DFT (r2SCAN) gives Ta2AlC MAX phase [P63/mmc] a calculated band gap of 0.00 eV. When it is measured, the band gap is 0 eV (211 MAX phase, a metal, no gap). hybrid DFT (HSE06) predicts that A-site-ordered perovskite AgCu3V4O12 has a calculated band gap of 1.00 eV. DFT (r2SCAN) gives Ti6Ga2N [P-3m1, No. 164] a calculated band gap of 0.00 eV. DFT (r2SCAN) gives ordered ZnTe0.25Se0.75 [I-42m, No. 121] a calculated band gap of 1.73 eV. hybrid DFT (HSE06) predicts that ordered Mg0.75Cd0.25Te [P-4m2, No. 115] has a calculated band gap of 2.70 eV. In the lab, Mg0.75Cd0.25Te (alloy, F-43m) shows a band gap of 2.8 eV (film). GW (G₀W₀@r2SCAN) predicts that Sr2P2Se6 [P21/c] has a calculated band gap of 3.85 eV. r2SCAN+rVV10 predicts that Hf(CN2)2 [Pbcn] has a calculated band gap of 3.31 eV. hybrid DFT (HSE06) gives ordered Mg0.4Hg0.2Zn0.4Se [I-4m2, No. 119] a calculated band gap of 1.92 eV. hybrid DFT (HSE06) predicts that ZnAs [Pbca, No. 61] has a calculated band gap of 0.90 eV. In the lab, it shows a band gap of 0.9 eV (diffuse reflectance). hybrid DFT (HSE06) gives InSiTe3 [R-3, No. 148] a calculated band gap of 1.21 eV. r2SCAN+U predicts that RbMgCl3 [P63/mmc] has a calculated band gap of 5.87 eV. DFT-PBEsol predicts that YNiBC [P4/nmm, No. 129] has a calculated band gap of 0.00 eV. As measured, YNiBC (P4/nmm) has a band gap of 0 eV (a metal, no gap). hybrid DFT (HSE06) predicts that CaZrN2 [R-3m, No. 166] has a calculated band gap of 1.40 eV. hybrid DFT (HSE06) gives AlSiCN [Pmc2_1, No. 26] a calculated band gap of 3.75 eV. hybrid DFT (HSE06) gives Cs2Al2O(PO4)2 [P-1, No. 2] a calculated band gap of 6.69 eV. hybrid DFT (HSE06) predicts that LuP3O9 [Cc, No. 9] has a calculated band gap of 7.67 eV. r2SCAN+U gives TlV4O8 [Cm, No. 8] a calculated band gap of 0.42 eV. hybrid DFT (HSE06) predicts that C6H4BO2Br [C2/c, No. 15] has a calculated band gap of 4.55 eV. DFT (r2SCAN) gives YZr4N4 [I4/m] a calculated band gap of 0.00 eV. GW (G₀W₀@r2SCAN) gives half-Heusler ScAuSn [F-43m, No. 216] (start: r²SCAN) a calculated band gap of 0.30 eV. DFT (r2SCAN) gives CsCl-type CaTl [Pm-3m, No. 221] a calculated band gap of 0.00 eV. DFT (r2SCAN) gives Ni7PdSi8 [P-1, No. 2] a calculated band gap of 0.00 eV. hybrid DFT (HSE06) predicts that Mn3O4 [I41/amd] has a calculated band gap of 2.93 eV. hybrid DFT (HSE06) predicts that Lu2Cu2In [P4/mbm, No. 127] has a calculated band gap of 0.00 eV. hybrid DFT (HSE06) gives ordered Sc0.125Ga0.875N [Cm, No. 8] a calculated band gap of 3.38 eV. DFT (r2SCAN) predicts that La3CoCu [P-1, No. 2] has a calculated band gap of 0.00 eV. hybrid DFT (HSE06) gives Y2Si3O9 [P6_3/mcm, No. 193] a calculated band gap of 6.38 eV. r2SCANh gives PbGaO(BO3) [Pnma, No. 62] a calculated band gap of 4.40 eV. r2SCAN+U+rVV10 gives n = 2 Ruddlesden–Popper Sr3Ti2O7 a calculated band gap of 2.54 eV. In experiments on it, the band gap is 3.2 eV (layered perovskite). DFT (r2SCAN) gives TiGeSb [P4/nmm] a calculated band gap of 0.00 eV. r2SCAN+rVV10 predicts that ordered Sb2Se0.75S2.25 [P-1, No. 2] has a calculated band gap of 1.31 eV. hybrid DFT (HSE06) predicts that SrSc2F8 [I-42m, No. 121] has a calculated band gap of 9.15 eV.